Simulation summary

Compound	Space group	System	Theory	Result	measured
La3GaO6	Cmc2_1, #36	-	derived from HSE06, and from the study of doping limits (r2SCAN, against HSE06's band edges)	width of the Fermi-level window between the doping limits 3.39 eV	-
MgPd	P4/mmm, #123	-	revTPSS	crystallographic density D_x 6.96 g/cc; electronic DOS g(E_F) 0.25 per eV per atom	-
CdIn4Sb4Se	R3m, #160	hydrogen in an interstitial position	the study of a defect in HSE06 (with r2SCAN+rVV10's lattice and size correction)	HSE06 formation energy of H_i⁺ at the VBM (H2 gas reference) 1.25 eV	-
Ti4CN2	Cmcm	(023) surface	r2SCAN meta-GGA	γ_surf 2.08 J m-2	-
Mn2Fe3Ge	P6_3/mmc, #194	-	r2SCAN meta-GGA	G 77 GPa; E 191 GPa	-
AuI3	P21/c	-	HSE06 hybrid DFT	calculated direct gap E_g^dir 1.29 eV; calculated fundamental gap including spin–orbit effects 0.57 eV	-
Bi2Ge2O7	C2/m, #12	-	r2SCAN meta-GGA	crystallographic density D_x 6.91 g/cc; E_hull (compound itself excluded from the hull) 48 meV atom⁻¹; E_coh 4.51 eV atom⁻¹	-
Ba5Nb4O15	P-3m1, #164	-	r2SCAN+rVV10	ΔH_f -3.29 eV atom⁻¹	-
SrCu2O4	I41/a	-	r2SCAN+rVV10	bulk modulus 128 GPa	-
AgAu7	Fm-3m, #225	-	r2SCAN+rVV10	G 25 GPa; E 70 GPa	-
Ba2ZnO3	C2/c, #15	-	DFT (PBEsol)	V/N 17.0 Å³/atom	volume 17.36 Å³/atom (diffraction)
W2Si	I4/mcm, #140	(332)-oriented surface	r2SCAN meta-GGA	γ_surf 2.70 J m-2	-